Simulation summary

According to DFT (PBE), IrRhO4 (space group Cmmm, orthorhombic) has a calculated energy band gap of 0.00 eV.
According to HSE06@PBE, the (110) surface of beta-Y2Si2O7 (space group C2/m) (5.4 Å film) has a calculated energy band gap of 5.45 eV.
According to PBE0@PBE, Sn2GeSi21 (space group Cm, monoclinic) has a calculated energy band gap of 1.57 eV.
According to DFT (LDA), the (11-20) surface of ZnSiN2 (space group P3m1) (6.1 Å film) has a calculated energy band gap of 1.50 eV.
At the HSEsol level, magnesium metavanadate (space group C2/m, monoclinic) shows a calculated energy band gap of 4.10 eV.
According to AM05, silver indium telluride chalcopyrite has a calculated energy band gap of 0.19 eV. Measurements on it find a band gap of 1.04 eV.
At the DFT (r2SCAN) level, Sr4As2O(100) surface (space group I4/mmm, tetragonal) (9.7 Å thick film) shows a calculated energy band gap of 0.74 eV.
According to GW (G₀W₀@PBE), boron nitride (space group F-43m, cubic) has a calculated energy band gap of 5.99 eV. In the lab, it shows a band gap of 6.4 eV (zincblende, 300 K).